Calculated properties

PET-OMat-S (machine-learned potential) run on SrZrPd4Ga4 (space group P4mm), -3% biaxial strain in the (001) plane finished: atomic volume = 19 Å^3/atom
MACE-MPA-0 (machine-learned potential) run on Bi2O2Se (space group I4/mmm) finished: atomic volume = 19 Å^3/atom; vs measured: volume 18.49 Å³/atom (diffraction)
rigid-ion Morse (force field) run on α-quartz SiO2 (space group P3221) finished: atomic volume = 13 Å^3/atom; vs measured: volume 13.03 Å³/atom (diffraction)
PET-OMAD-S (machine-learned potential) run on HfN (space group P63/mmc) finished: atomic volume = 11 Å^3/atom; vs measured: HfN (Fm-3m): volume 11.53 Å³/atom (diffraction)
SevenNet-l3i5 (machine-learned potential) run on Si2N2O (space group Imm2, no. 44) finished: atomic volume = 12 Å^3/atom; vs measured: Si2N2O (Cmc21): volume 11.76 Å³/atom (diffraction)
MACE-MPA-0 (machine-learned potential) run on ordered Hf0.5Ti0.5Si0.5Ge0.5 (space group Pm, no. 6), -2% biaxial strain in the (001) plane finished: atomic volume = 16 Å^3/atom
rev-vdW-DF2 run on 1T-FeCl2 finished: atomic volume = 20 Å^3/atom; vs measured: FeCl2 (R-3m): volume 21.91 Å³/atom (diffraction)
PET-OMat-S+D3(BJ) (machine-learned potential) run on Mg2AsCl (space group R3m, no. 160), -3% biaxial strain in the (0001) plane finished: atomic volume = 25 Å^3/atom
PBEsol run on NbHfO4 (space group P-4m2, no. 115), +1.2% uniaxial strain along [001] finished: atomic volume = 11 Å^3/atom
PBEsol run on Al2Nb (space group Fm-3m, no. 225) finished: atomic volume = 20 Å^3/atom
MACE-MPA-0+D3(BJ) (machine-learned potential) run on ordered W0.5Mo0.5S0.75Se1.25 (space group P3m1, no. 156) finished: atomic volume = 20 Å^3/atom
PBEsol run on ScGeSbTe4 (space group P2) finished: atomic volume = 29 Å^3/atom
PBE run on Mo2WHfN4 (space group C2/m, no. 12), +3% biaxial strain in the (001) plane finished: atomic volume = 11 Å^3/atom
PBE run on HfSnO4 (space group Cmmm), -0.5% biaxial strain in the (001) plane finished: atomic volume = 13 Å^3/atom
WC run on Ag2NiSn (space group F-43m), -1% uniaxial strain along [001] finished: atomic volume = 17 Å^3/atom
SevenNet-l3i5 (machine-learned potential) run on NbZrCN (space group P4/mmm, no. 123) finished: atomic volume = 12 Å^3/atom
r2SCAN run on PdPtIr2Si4 (space group Pm, no. 6), +0.8% biaxial strain in the (001) plane finished: atomic volume = 15 Å^3/atom
SevenNet-0 (machine-learned potential) run on Eu3FeO (space group Pm-3m) finished: atomic volume = 26 Å^3/atom
MACE-MPA-0+D3(BJ) (machine-learned potential) run on ScLaTe3 (space group P3m1, no. 156) (remark: doubtful: it relaxed to a cell whose proportions differ from the given one's by over 8%) finished: atomic volume = 37 Å^3/atom
MACE-MPA-0 (machine-learned potential) run on Li2SbOF5 (space group P31, no. 144), +0.8% biaxial strain in the (0001) plane finished: atomic volume = 12 Å^3/atom
PBE run on NiCo2PtSi8 (space group R3m, no. 160) finished: atomic volume = 14 Å^3/atom
r2SCAN run on Cd3Se2Te (space group Cmc21, no. 36), -3.6% uniaxial strain along [100] finished: atomic volume = 30 Å^3/atom
PET-OMAD-S (machine-learned potential) run on rock-salt YS finished: atomic volume = 20 Å^3/atom; vs measured: volume 20.65 Å³/atom (diffraction)
SevenNet-0 (machine-learned potential) run on SnRbCsCl6 (space group F-43m, no. 216) finished: atomic volume = 33 Å^3/atom
LDA run on ordered Ba0.5Sr0.5PbO3 (space group Imm2, no. 44) finished: atomic volume = 15 Å^3/atom
PBE run on WTaCN (space group Pmm2, no. 25) finished: atomic volume = 11 Å^3/atom
PBE run on ordered AlP0.5As0.5 (space group P3m1, no. 156) finished: atomic volume = 22 Å^3/atom
r2SCAN run on Ag2Mg (space group Fd-3m, no. 227) finished: atomic volume = 19 Å^3/atom
CHGNet 0.3.0 (machine-learned potential) run on SnGe9Si2 (space group P3m1, no. 156), -2.4% biaxial strain in the (0001) plane finished: atomic volume = 24 Å^3/atom
PBE run on K2SbNbO6 (space group Fm-3m, no. 225) finished: atomic volume = 13 Å^3/atom
MACE-MPA-0 (machine-learned potential) run on TiNbO4 (space group P4/mmm, no. 123), -0.8% uniaxial strain along [001] finished: atomic volume = 10 Å^3/atom
GFN1-xTB (tight binding) run on AlGaInAs3 (space group P3m1, no. 156) finished: atomic volume = 24 Å^3/atom